Computed values

Calculations on an ultrathin sheet of ZrMo3Se3Te5 (Pm, No. 6) (2-layer) with PBE+D3(BJ) yield an average distance from each atom to its closest neighbor of 2.650 Å, a geometric thickness (center to center of the outermost atoms) of 23.91 Å and an avg. interlayer spacing of 13.17 Å. With LDA, we obtain for the (11-20) surface of hexagonal diamond Si (P63/mmc) (5.7 Å film, hydrogen-capped) an ionization potential of 5.3 eV. With r²SCAN+rVV10, we obtain for a sheet of Ge2Se3S a conduction band minimum below the vacuum level of 6.0 eV. Calculations on Cu at the Zn position (site 1 of 2) in ordered Mg0.5Zn0.5O (P3m1, No. 156) (1 of 8 replaced) with PBE+D3(BJ) (remark: doubtful: it includes the strain energy of another functional's geometry) yield a substitution energy of 2.8 eV. Calculations on an ultrathin sheet of Hf3S2Se2Te2 (C2/m, No. 12) (2-layer) with rev-vdW-DF2 (remark: doubtful: the average over energy may be far from the value at the Fermi level itself, and can even change the other way) yield an electronic density of states near the Fermi level (within about 0.2 eV) of 0.088 states/eV per atom. Calculations on Zn4Sn2SiGeN8 (P1) with PET-OMAD-S+D3(BJ) (machine-learned potential) yield an isotropic aggregate VS of 3.568 km/s and a Debye temperature from elastic constants of 520.9 K. Calculations on a (111)-oriented surface of LuGa3 (Pm-3m, No. 221) (9.6 Å thick film) with r²SCAN yield an average distance from each atom to its closest neighbor of 2.869 Å, a z_max − z_min of the slab's atomic positions of 7.510 Å and a minimum atomic pair distance r_min of 2.819 Å. With PBEsol, we obtain for the (11-20) surface of InGa4Sb5 (R3m) (6.6 Å film) an average distance from each atom to its closest neighbor of 2.665 Å, a z_max − z_min of the slab's atomic positions of 5.235 Å and a minimum atomic pair distance r_min of 2.630 Å. With LDA, we obtain for a (10-10)-oriented surface of Mg2PtSi (P63/mmc, No. 194) (11.0 Å thick film) a work function φ of 3.9 eV. Calculations on a neutral Sb monovacancy (site 3 of 5) in ordered In0.2Al0.8Sb (P1, No. 1) (supercell of 30 atoms) with AM05 (remark: doubtful: the moment doesn't fit the electron count, so bands are partly filled on this k-mesh) yield a total magnetization of the cell of 0.704 Bohr magnetons and a maximum site-projected spin moment of 0.176 Bohr magnetons. Calculations on a (110)-oriented surface of ZrTi2N2O (I4mm, No. 107) (4.4 Å thick film) with revPBE yield a work function φ of 1.7 eV. Calculations on VNbO5 (Pmc21, No. 26) with vdW-DF2 (remark: doubtful: it relaxed to a cell whose proportions differ from the given one's by over 8%) yield an electron effective mass of 1.28 m₀. With PBE, we obtain for In2O3 (Pbcn) (remark: doubtful: it includes the strain energy of another functional's geometry) a formation energy from the elements of -1.5 eV atom⁻¹. When In2O3 (Ia-3) is measured, the formation enthalpy is -930.9 kJ/mol (298 K). Calculations on PbCdSSe (R3m, No. 160) with PBE yield a lowest zone-centre optic mode frequency (negative when imaginary) of 28.73 cm^-1. With PBE, we obtain for a (100)-oriented surface of LaIrGe3 (I4mm, No. 107) (4.5 Å thick film) an electronic density of states near the Fermi level (within about 0.2 eV) of 0.666 states/eV per atom. Calculations on ordered PbS0.5Te0.5 (Cm, No. 8) with PBEsol yield a cell volume per atom of 29 Å³/atom. Calculations on Mn at the Ni position in CoNi3Si8 (Pm-3m, No. 221) (1 of 6 replaced) with PBEsol yield an a-axis length of 5.353 Å, a ⟨dNN⟩ (dopant site, 8-fold coordination) of 2.296 Å and a volumetric strain based on volume per atom of -0.015 %. Calculations on a (110)-oriented surface of indium (Fm-3m, No. 225) (6.8 Å thick film) with PBE yield an average distance from each atom to its closest neighbor of 3.267 Å, a z_max − z_min of the slab's atomic positions of 4.808 Å and a minimum atomic pair distance r_min of 3.267 Å. Calculations on a (001)-oriented surface of Zr2TiC3 (Immm, No. 71) (9.7 Å thick film) with PBE yield a specific surface energy of 3.1 J/m^2. With PBEsol, we obtain for AuIn2Sn2 (Aea2, No. 41) a bulk modulus K of 59 GPa. With PBE, we obtain for a (100) thin film of WNb (thickness ≈ 10 Å, Ta substituted for the outermost Nb) a work function φ of 4.0 eV. Calculations on the (010) surface of SnGeSi4 (Imm2) (4.0 Å film, hydrogen-capped) with HSE06@PBE yield an ionization potential of 5.2 eV. Calculations on a neutral W monovacancy (next to 6 Se) in tungsten sulfoselenide (P-6m2, No. 187) (supercell of 24 atoms) with GFN1-xTB (tight binding) yield a calculated max. energy gap near EF of 0.205 eV and a calculated occupied-unoccupied gap of 0.000 eV. Experiment gives WSeS (P3m1) an optical gap of 1.9 eV (film, 1 layer, 0 K, photoluminescence). With PBE+rVV10L, we obtain for the (100) surface of TiVGeSi3 (C2) (8.3 Å film) (remark: doubtful: it includes the strain energy of another functional's geometry) a specific surface energy of 2.0 J/m^2.